Relaxed structures from a DFT study of interstitial N in GeAsSe (Pnna)

They can include metastable forms and reference structures, such as a clean host or a free molecule. Learned potentials proposed many of the starting structures, and made any amorphous part.

A periodic cell (As16Ge16NSe16, charge -1), relaxed in r2SCAN+rVV10 with forces of up to 0.17 eV/Å left:
49
Lattice="10.1717 0 0 0 10.1885 0 0 0 11.9088" pbc="T T T"
Se 5.448 8.641 1.145
Se 7.348 1.507 1.227
As 5.034 4.101 1.233
Se 2.026 1.674 1.294
As 3.161 5.683 1.398
Se 0.471 8.549 1.368
As 8.161 5.925 1.536
As 9.838 4.159 1.661
Ge 6.301 0.001 2.701
Ge 1.248 0.068 2.837
Ge 3.427 2.907 2.836
Ge 4.025 7.636 2.762
N 2.712 4.692 2.9
Ge 8.643 2.462 2.954
Ge 6.392 5.078 3.008
Ge 9.197 7.577 2.983
Ge 1.011 4.653 3.659
As 4.661 1.073 4.225
As 7.905 9.2 4.298
As 3.044 9.388 4.277
As 9.657 0.784 4.443
Se 5.399 6.645 4.471
Se 7.245 3.512 4.572
Se 0.36 6.646 4.753
Se 1.784 2.891 4.984
Se 2.913 6.665 7.211
Se 7.935 6.66 7.201
Se 4.724 3.474 7.285
Se 9.701 3.487 7.286
As 0.442 9.342 7.425
As 2.205 0.901 7.511
As 7.227 0.928 7.497
As 5.484 9.353 7.481
Ge 3.806 5.098 8.733
Ge 8.847 5.12 8.744
Ge 1.035 2.573 8.897
Ge 1.499 7.652 8.863
Ge 6.58 7.66 8.877
Ge 8.93 0.012 9.041
Ge 6.135 2.565 8.988
Ge 3.83 -0.001 9.139
As 2.1 4.262 10.332
As 0.377 6.005 10.299
As 5.456 6.021 10.326
As 7.2 4.304 10.382
Se 8.048 8.585 10.518
Se 4.714 1.595 10.642
Se 9.823 1.585 10.563
Se 2.905 8.552 10.57

A periodic cell (As16Ge16NSe16, charge +3), relaxed in r2SCAN+rVV10 with forces of up to 0.16 eV/Å left:
49
Lattice="10.1717 0 0 0 10.1885 0 0 0 11.9088" pbc="T T T"
Se 7.15 1.644 1.178
Se 0.394 8.611 1.214
Se 2.237 1.612 1.319
Se 5.499 8.594 1.301
As 7.975 6.108 1.418
As 9.813 4.451 1.481
As 4.761 4.165 1.622
As 3.11 5.96 1.64
Ge 8.761 2.472 2.7
Ge 1.373 10.13 2.737
Ge 6.36 0.065 2.765
Ge 9.118 7.722 2.875
Ge 3.585 2.552 3.046
Ge 4.177 7.659 3.032
Ge 6.463 5.117 3.125
Ge 1.354 5.188 3.178
As 9.842 0.915 4.252
As 8.062 9.384 4.334
As 4.709 0.877 4.431
As 2.977 9.281 4.41
Se 7.643 3.59 4.471
Se 0.281 6.723 4.59
Se 2.114 3.531 4.653
Se 5.579 6.674 4.674
Se 4.944 3.658 7.054
Se 2.588 6.502 7.23
As 1.909 0.665 7.332
Se 9.798 3.666 7.306
Se 7.951 6.72 7.337
As 7.155 0.914 7.53
As 0.109 9.129 7.473
As 5.397 9.327 7.52
Ge 3.944 5.136 8.563
Ge 0.917 2.354 8.774
Ge 6.144 2.697 8.848
Ge 8.905 5.221 8.879
Ge 1.219 7.477 8.931
Ge 6.516 7.702 8.991
Ge 3.55 10.089 8.98
Ge 8.773 10.177 9.153
N 0.225 6.041 9.808
As 2.585 3.638 10.025
Se 4.283 1.871 10.425
As 5.376 6.027 10.356
As 7.177 4.32 10.463
Se 2.704 8.476 10.545
Se 9.772 1.59 10.583
Se 7.84 8.683 10.69
As 1.058 5.507 11.334
